Compound	Symmetry	Case	Method	Remark	Volume per atom [Å^3/atom]	experiment
Fe4CuV5	P4/mmm	-	PET-OMat-S (machine-learned potential)	doubtful: it relaxed to a cell whose proportions differ from the given one's by over 8%	12	-
Cu3CoTi4	I4mm	+0.8% biaxial strain in the (001) plane	SevenNet-l3i5 (machine-learned potential)	-	14	-
Al6CuPtIr	P4mm	-	MACE-MPA-0 (machine-learned potential)	-	17	-
CdBa2H6	I4/mmm	-	PBEsol	-	14	-
NiBa2As2	I4/mmm	-	PBEsol	-	32	-
CuMg7O8	P4/mmm	-	MACE-MPA-0 (machine-learned potential)	-	10	-
NiPt12Re3	P4/mmm	-	PBEsol	-	15	-
Hf3Sr4O10	I4/mmm	+1% biaxial strain in the (110) plane	PBEsol	-	14	-
H2TeNF5	P2_1	-	rev-vdW-DF2	-	12	volume = 12.69 Å³/atom (160 K, diffraction)
AgInS2	R-3m	at 16 GPa	PBEsol	-	17	AgInS2 (R-3m) at ambient pressure: volume = 19.76 Å³/atom (diffraction)
Zn2HgMgTe4	C2	-	r2SCAN	-	31	-
Al2TaZr3C2	P-3m1	-	PET-MAD-S 1.6 (machine-learned potential)	-	17	-